Calculated properties

formula, symmetry, system, functional, remark, result, measured
BaLa, "P-3m1, #164", using the BaSr cell parameters, PBEsol, doubtful, "e-ph resistivity at 300 K (I ∥ ab) 284.8 μΩ cm; ρ_c (phonon-limited, 300 K) 240.0 μΩ cm; electron-phonon interaction constant lambda 1.458; electron MFP at 300 K 1.431 nm", -
SrMgAg, "P4/nmm, #129", -, HSE06, -, theoretical E_gap 0.0 eV, -
YRe2Ga2C, "P4/mmm, #123", using the YMn2Ga2C cell parameters, HISS, -, theoretical E_gap 0.0 eV, -
ScZrZnCd, "I4/mmm, #139", using the YZrZnCd cell parameters, PBEsol, -, wavenumber of the lowest-lying optical phonon at the Brillouin zone centre (negative if imaginary) 70.06 cm^-1, -
NaScS2, "P-3m1, #164", -, r²SCAN, -, theoretical density 2.692 g/cm^3; mean NN distance 2.672 Å; unit-cell edge length a 3.731 Å; cell length c 6.756 Å; average of the 6 shortest interatomic distances from the Na site 2.886 Å, -
B20 RuGe, P213, -, HISS, -, theoretical E_gap 0.8 eV, "band gap = 0.15 eV (B20 cubic, ceramic, electrical resistivity)"
CaAu3B, "P4mm, #99", -, PBEsol, -, density of states N(E) averaged over approximately E_F ± 0.2 eV 0.250 states/eV per atom; G_H 15.89 GPa; VRH-averaged elastic modulus E 45.70 GPa; stiffness matrix element C11 191.6 GPa; stiffness matrix element C12 70.21 GPa; stiffness matrix element C13 98.07 GPa, -
Na2ZnGeSe4, "Pc, #7", -, PBEsol, -, Θ_D (elastic) 183.5 K, -